DFT results

[HSE06@PBE] hexagonal La2O3 (P-3m1), +1.6% biaxial strain in the (0001) plane: theoretical VBM–CBM gap = 5.56 eV [experimental value: unstrained La2O3 (P-3m1): band gap 5.4 eV (single crystal, optical absorption edge)]
[PET-OMat-S (machine-learned potential)] hexagonal ScCrInC (scandium chromium indium carbide) (P6̄m2): formation energy per atom = -0.28 eV per atom
[revPBE] ScInSi2O7 (C2) (remark: doubtful: it includes the strain energy of another functional's geometry): formation energy per atom = -2.53 eV per atom
[MEAM (force field)] tetragonal intermetallic CoCu (P4/mmm): atomic volume = 11.6 A^3/atom
[MS2] rock-salt TiC (Fm3̄m): electronic DOS in a window of about ±0.2 eV centered on the Fermi energy = 0.130 states/eV per atom
[PET-OMAD-S+D3(BJ) (machine-learned potential)] monoclinic SnGeS₂Se₂ (Pm), uniaxial ε_[001] = +2.4%, ε_⊥ = 0 (remark: without LO-TO splitting): highest optical phonon frequency at Γ = 319 cm^-1
[GGA-PBEsol] GeP, nanosheet, both in-plane lattice constants changed by +2.25%: VBM depth below vacuum = 5.72 eV
[GGA-PBE] GeCrTe₃, nanosheet, both in-plane lattice constants changed by +1.2%: net magnetization = 0.60 μB/atom
[GGA-PBE] orthorhombic SnSiO₄ (Ima2): conduction-band effective mass = 0.73 m_e
[GGA-PBE] hexagonal WSbCl (P6̄m2), at 1 GPa: electronic DOS in a window of about ±0.2 eV centered on the Fermi energy = 0.714 states/eV per atom
[LDA] trigonal intermetallic InSn (P3m1): theoretical VBM–CBM gap = 0.00 eV [experimental value: InSn (phase not stated): band gap 0 eV (a metal, no gap)]
[GGA-PBE] SnO (tin oxide), nanosheet: average nearest-neighbor distance = 2.128 angstrom, geometric thickness (center to center of the outermost atoms) = 2.729 angstrom, length of lattice vector a = 3.408 angstrom, mean distance between the tin site and the 5 closest atoms = 2.413 angstrom
[GGA-PBEsol] Ga3ScO6 (Cm), -2.4% biaxial strain in the (001) plane: atomic volume = 10.8 A^3/atom
[rVV10] hexagonal BN (P6̄m2): elastic tensor component C33 = 40.83 GPa, elastic tensor component C44 = 5.52 GPa, Hill-averaged Poisson ratio = 0.228 [experimental value: BN (F-43m): Poisson's ratio 0.12 (single crystal, dense-aggregate value from single-crystal elastic constants)]
[GGA-PBEsol] tetragonal Cu₂YGaS₄ (copper yttrium gallium sulfide) (I4̄): formation energy per atom = -0.91 eV per atom
[PBE+U] monoclinic NaCoW₂O₈ (sodium cobalt tungsten oxide) (P2/c): net magnetization = 0.33 μB/atom
[vdW-DF2] YRuBi (F-43m): atomic volume = 27.2 A^3/atom
[GGA-PBEsol] Hf2ZrTaSe8, sheet: length of lattice vector a = 3.635 angstrom, lattice parameter b = 12.61 angstrom, average nearest-neighbor distance = 2.621 angstrom, geometric thickness (center to center of the outermost atoms) = 3.236 angstrom, shortest Ta–X distance (X in the first shell) = 2.588 angstrom, longest Ta–X distance (X = first-shell neighbor) = 2.601 angstrom
[Stillinger-Weber (force field)] tetragonal Hg₂SeTe (P4̄m2), shear strain of +5.4% between the [110] and [001] directions (remark: without LO-TO splitting): highest optical phonon frequency at Γ = 205 cm^-1
[PET-MAD-S 1.6 (machine-learned potential)] trigonal Cd₂SeTe (P3m1), -1% (112̄0) biaxial strain (remark: without LO-TO splitting): highest optical phonon frequency at Γ = 172 cm^-1
[GGA-PBEsol] trigonal GeTaCSn (P3m1): atomic volume = 17.9 A^3/atom
[GGA-PBEsol] tetragonal Ca₄PSbO (I4mm), +1.6% (001) biaxial strain: ε_⊥ (normal to the (001) plane) = -0.937 %
[revPBE+SOC] monoclinic TiMo₃N₄ (titanium molybdenum nitride) (C2/m): electronic DOS in a window of about ±0.2 eV centered on the Fermi energy = 0.397 states/eV per atom
[LDA] monoclinic B₂NP (C2/m): conduction-band effective mass = 0.25 m_e
[GGA-PBE] monoclinic BaZrAl₄Ge₄ (barium zirconium aluminum germanide) (P2/m), -1% (001) biaxial strain: theoretical VBM–CBM gap = 0.00 eV
[SevenNet-l3i5+D3(BJ) (machine-learned potential)] HfO2 (P3221) (remark: doubtful): atomic volume = 24.8 A^3/atom [experimental value: HfO2 (P21/c): volume 11.53 Å³/atom (diffraction)]
[LDA (VWN)] orthorhombic CoNi₂Si₆ (cobalt nickel silicide) (Immm): total DOS at the Fermi energy = 0.147 states/eV per atom
[PET-MAD-S 1.6 (machine-learned potential)] rhombohedral MgS₂ (magnesium sulfide) (R3̄m), initially C2/m: atomic volume = 20.5 A^3/atom
[LAK] MgZn3O4 (P3m1), +1.6% uniaxial strain along [1-100]: theoretical direct band gap = 1.930 eV [experimental value: Mg0.25Zn0.75O (alloy, wurtzite, P63mc): band gap 3.8 eV (film, 300 K, optical absorption)]
[rev-vdW-DF2] trigonal PbHgS₂ (lead mercury sulfide) (P3m1): atomic volume = 30.5 A^3/atom
[AM05] Ni, +2.4% (111) biaxial strain (remark: doubtful): average in-plane stress (tensile positive) = 10.46 GPa
[AM05] rhombohedral AgCuCl₂ (silver copper chloride) (R3m): harmonic average of the effective mass of holes over crystal directions = 0.808 m_e